{"compound": "B2 Hg1 Se2", "space_group": "P-3m1, No. 164", "method": "r2SCAN+rVV10", "cell volume per atom [Å³/atom]": 19}
{"compound": "AgTaO3 (silver tantalate)", "space_group": "R-3c, No. 167", "method": "r2SCAN+rVV10", "cell volume per atom [Å³/atom]": 12, "lab value": "AgTaO3 (R3c): volume = 12.10 Å³/atom (diffraction)"}
{"compound": "In1 Mg2 N1", "space_group": "P6_3/mmc, No. 194", "method": "r2SCAN meta-GGA", "cell volume per atom [Å³/atom]": 18}
{"compound": "fergusonite samarium orthoniobate", "method": "r2SCAN meta-GGA", "cell volume per atom [Å³/atom]": 13}
{"compound": "Cd1 F5 Lu1", "space_group": "Cc, No. 9", "method": "PBE0", "cell volume per atom [Å³/atom]": 13}
{"compound": "TlAgGeTe3", "space_group": "Cmcm", "system": "no spin", "method": "r2SCAN meta-GGA", "cell volume per atom [Å³/atom]": 28}
{"compound": "As1 K1 Li1 Na1", "space_group": "R3m, No. 160", "method": "DFT (PBEsol)", "cell volume per atom [Å³/atom]": 26}
{"compound": "Sc4TiN5", "space_group": "I4/m", "method": "DFT (PBEsol)", "cell volume per atom [Å³/atom]": 11}